{"compound": "GaAlAs2", "space_group": "Cm", "system": "Se substituting for As (site 1 of 4), under -0.8% of biaxial strain in the (100) plane ({0001} on the underlying hexagonal axes), 25% Se", "method": "GGA-PBEsol", "theoretical maximum gap around the Fermi energy [eV]": 0.265, "theoretical energy gap between occupied and unoccupied states [eV]": 0.000}
{"compound": "GaLiS2", "space_group": "No. 31", "system": "(100) slab, 13.3 Å film", "method": "HSE06@PBE", "CBM depth below vacuum [eV]": 3.44}
{"compound": "SnCSi6", "space_group": "R3m", "system": "(11-20) surface, 7.5 Å film", "method": "LDA", "theoretical band gap [eV]": 0.00}
{"compound": "AlPS4", "space_group": "No. 82", "system": "(100) slab, 5.5 Å film", "method": "MACE-MPA-0 (machine-learned potential)", "remark": "doubtful", "surface energy σ [J/m2]": -0.06}
{"compound": "beta-NbNO", "method": "HSE06@PBE", "theoretical direct gap Eg,dir [eV]": 3.163, "experiment": "NbNO (P21/c): band gap = 2.1 eV (film)"}
{"compound": "Zn2Na2SiSe", "space_group": "No. 99", "method": "GGA-PBEsol", "mean atomic volume [Å^3/atom]": 20.5}
{"compound": "PbBrI", "space_group": "No. 160", "system": "sheet, 3 layers", "method": "rev-vdW-DF2", "theoretical band gap [eV]": 2.29}
{"compound": "ordered Cd0.5Hg0.5S0.5Te0.5", "space_group": "No. 160", "system": "(11-20) slab, 8.7 Å film", "method": "PET-OMat-S (machine-learned potential)", "surface energy σ [J/m2]": 0.10}
{"compound": "beta-BiI", "space_group": "No. 12", "system": "substitutional tellurium on the iodine site (site 1 of 2), 25% Te", "method": "r²SCAN+D3(BJ)", "lattice parameter a [Å]": 14.27, "lattice parameter b [Å]": 4.346, "unit-cell parameter c [Å]": 10.43, "avg. dopant–NN distance (2 neighbors) [Å]": 2.945, "change in average atomic volume [%]": -4.604}
{"compound": "LaRh3B2", "space_group": "P6/mmm", "method": "AM05", "average DOS within approximately ±0.4 eV of the Fermi level [states/eV per atom]": 0.455}
{"compound": "GeTe", "space_group": "No. 72", "system": "sheet, 2 layers", "method": "HSE06@PBE", "remark": "doubtful: the step to a band edge, which was taken from another method's bands, may not hold here", "theoretical direct gap Eg,dir [eV]": 0.631}
{"compound": "ordered CdSe0.875Te0.125", "space_group": "No. 1", "system": "neutral cadmium vacancy (site 7 of 8), 32-atom cell, from the pure elements", "method": "PET-OMat-S (machine-learned potential)", "E_form [eV]": 3.03}